crystal  symmetry  case  theory  remark  result  experimental value
rhombohedral GeBi₂Te₄  R3̄m  Y incorporated on the Bi sublattice, 7.14% Y  HSE06  -  calculated maximum gap around the Fermi energy 1.188 eV; calculated E_LUMO − E_HOMO 1.188 eV  undoped GeBi2Te4 (R-3m): band gap = 0.2 eV
Fr₂BiF₆  -  slab model of the (101̄1) surface, about 8 Å thick (on the ordered crystal's own axes), with Br for the outermost F  r²SCAN  -  DOS within ~0.2 eV of EF 0.219 states/eV per atom  -
MgCu2SiSSe3  Cm  (010) surface, 11.9 Å film  r²SCAN  -  calculated minimum direct energy gap 1.934 eV  -
tetragonal V₅Mo₄Rh(1 0 1)  P4/mmm  11.9 Å film  MS-B86bl  -  DOS within ~0.2 eV of EF 0.945 states/eV per atom  -
Cs₂MoOF₅  -  slab model of the (100) surface, about 10 Å thick ({110} on the underlying cubic axes), with Cl for the outermost F  r²SCAN  -  maximum spin magnetic moment on a single atom 0.533 Bohr magnetons  -
monoclinic TiSnS₂Se₂  Cm  neutral Sn vacancy (next to 4 S and 2 Se), 36-atom cell  HISS  -  DOS within ~0.4 eV of EF 0.026 states/eV per atom  -
Ti3AlC  Pm-3m  Ta substituting for Ti, 1 in 24  MACE-MPA-0 (machine-learned potential)  -  substitution energy E_sub 0.4 eV  -
tetragonal PdCuIn₄  I422  -  PET-OMAD-S (machine-learned potential)  -  K0 80 GPa  -
tetragonal Zr₄NiCu  P4/mcc  -  r²SCAN  -  lattice parameter a 6.582 Å; c-axis lattice parameter 5.171 Å  -
BeAg2SiS4  I-4  B substituting for Si, 1 in 5  r²SCAN  -  substitution energy E_sub 2.0 eV  -
ScAgTe2  P-421m  (100) surface, 13.4 Å film  BEEF-vdW  -  electron affinity 4.9 eV  -
cubic YScInAl  F4̄3m  -  r²SCAN+SOC  -  atomic volume 23 Å^3/atom  -
SrRuO3  R-3c  -  r²SCAN  -  DOS within ~0.4 eV of EF 0.282 states/eV per atom; spin polarisation near the Fermi level -88.78 %; maximum spin magnetic moment on a single atom 1.254 Bohr magnetons  SrRuO3 (perovskite, Pnma): ordered moment = 1.4 μB (for Ru, neutron diffraction)
tetragonal CsRbBrI  P4/mmm  -  SevenNet-0 (machine-learned potential)  -  K0 11 GPa  -
YCu6O8  Fm-3m  N substituting for O, 1 in 32  PBEsol  -  substitution energy E_sub 3.3 eV  -
monoclinic In₂GaAs₃  P2₁  neutral Ga-on-In antisite (site 1 of 2), 24-atom cell  LDA  doubtful: the k-points may have missed a band edge, or a crossing of bands  calculated E_LUMO − E_HOMO 0.087 eV  -
cubic HfTiMoCo  F4̄3m  neutral Mo-on-Hf antisite, 32-atom cell  optB86b-vdW  doubtful  DOS within ~0.4 eV of EF 0.829 states/eV per atom  -
hexagonal Ta₂IrAl₃  P6₃/mmc  -  r²SCAN  -  atomic volume 15 Å^3/atom  -
cubic Cu₃AsS₄  P4̄3m  -  HSE06  -  DOS within ~0.4 eV of EF 0.143 states/eV per atom  -
TiS2  P63mc  sheet, 3 layers  HSE06+D3  doubtful  ionization potential 6.2 eV  -
MoPt₂Si₂Ge  -  slab model of the (010) surface, about 9 Å thick (on the ordered crystal's own axes), with Sn for the outermost Si  optB88-vdW  -  work function φ 4.5 eV  -
cubic MnIr₃  Pm3̄m  neutral Ir vacancy, 32-atom cell  PBEsol+DMFT  -  maximum PM-phase persistent d-shell moment 2.107 Bohr magnetons; maximum equal-time d-shell moment 2.806 Bohr magnetons  -
LaPtGe3  I4mm  (100) surface, 4.5 Å film  PBEsol  -  DOS within ~0.2 eV of EF 0.490 states/eV per atom  -
Pd7Sn7Pb  Pm  -  r²SCAN  -  DOS within ~0.4 eV of EF 0.366 states/eV per atom; alloy formation enthalpy from the P2/m parent compounds Pd₇Sn₈ and Pd₇Pb₈ 9.170 meV per atom  -
orthorhombic V₂Pd  Fmmm  -  r²SCAN  -  atomic volume 14 Å^3/atom  -
Pb4SSe2Te  Cmmm  P substituting for Se, 1 in 8  r²SCAN-L  doubtful: it includes the strain energy of another functional's geometry  substitution energy E_sub 2.0 eV  -
orthorhombic Ta₄ReMo₂Ir  Pmmm  -  r²SCAN  -  atomic volume 16 Å^3/atom  -
rhombohedral Ba₂Pt  R3̄m  -  PBEsol  -  atomic volume 43 Å^3/atom  -
SrCu3Ge2  C2/m  (110) surface, 11.6 Å film  PBEsol  -  DOS within ~0.2 eV of EF 0.475 states/eV per atom  -
rhombohedral Tl₂MnSnCl₆(112̄0)  R3̄  11.1 Å film  PBEsol  not the ground state  ionization potential 5.3 eV  -
La5Ag  P4/mmm  Zn substituting for Ag, 1 in 4  r²SCAN  -  DOS within ~0.4 eV of EF 1.378 states/eV per atom  -
rhombohedral ScZr₄Se₈  R3̄m  -  EV93  -  DOS within ~0.4 eV of EF 0.434 states/eV per atom  -